Simulation summary

| Formula | Space group | experiment | Theory | Volume per atom [A^3/atom] |
|---|---|---|---|---|
| SrLa$_{6}$OsBr$_{12}$ | R$\bar{3}$, No. 148 | - | r²SCAN+rVV10 | 37 |
| C3H7NO2S | P21/c | volume 9.97 Å³/atom (298 K, diffraction) | r²SCAN+rVV10 | 10 |
| CuZn3 | Cmcm | - | r2SCAN | 13 |
| ErYCl$_{3}$ | C2/m, No. 12 | - | r²SCAN+rVV10 | 25 |
| BaAg4S3 | Cmcm | - | r2SCAN | 22 |
| Sr$_{4}$ZnGa$_{2}$ | I4/mmm, No. 139 | - | r2SCAN | 33 |
| C$_{8}$H$_{10}$Cl$_{2}$O$_{4}$Pb$_{2}$ | P2$_{1}$/c, No. 14 | volume 11.29 Å³/atom (296 K, diffraction) | r²SCAN+rVV10 | 11 |
| Ca$_{3}$Pm$_{2}$UAs$_{6}$ | C2/m, No. 12 | - | r²SCAN+rVV10 | 26 |
| Mn$_{2}$Pt$_{3}$Zn | P4/mmm, No. 123 | - | r2SCAN | 15 |
| PaBr$_{2}$Cl$_{2}$ | Cmmm, No. 65 | - | r²SCAN+rVV10 | 33 |
| La5CoPb3 | P63/mcm | - | r2SCAN | 32 |
| MnCrS$_{4}$ | P2/m, No. 10 | - | r²SCAN+rVV10 | 18 |
| TiPd2 | I4/mmm | - | r2SCAN | 15 |
| K$_{3}$Nd$_{2}$AcTe$_{6}$ | C2/m, No. 12 | - | r²SCAN+rVV10 | 38 |
| AlTi$_{4}$Se$_{8}$ | F$\bar{4}$3m, No. 216 | - | r2SCAN | 22 |
| Mg$_{2}$IrIn | I$\bar{4}$m2, No. 119 | - | r2SCAN | 17 |
| C$_{11}$H$_{10}$AgF$_{3}$N$_{6}$O$_{3}$S | P$\bar{1}$, No. 2 | - | r²SCAN+rVV10 | 10 |
| ordered Rb$_{0.5}$Na$_{0.5}$N$_{2}$ | I4$_{1}$/amd, No. 141 | - | r2SCAN | 17 |
| Br₆KNa₂U | R3, #146 | - | r²SCAN+U | 34 |
| C$_{9}$H$_{11}$Cd$_{2}$NO$_{13}$ | P$\bar{1}$, No. 2 | - | r²SCAN+rVV10 | 9 |
| Pd$_{4}$GaBi$_{5}$ | C2/m, No. 12 | - | r2SCAN | 24 |
| Tl$_{3}$SbCl$_{6}$ | P2$_{1}$/c, No. 14 | - | r²SCAN+rVV10 | 30 |
| Li$_{3}$NpN$_{3}$ | Pm$\bar{3}$m, No. 221 | - | r2SCAN | 11 |
| Ge3N4 | I-43d | - | r2SCAN | 11 |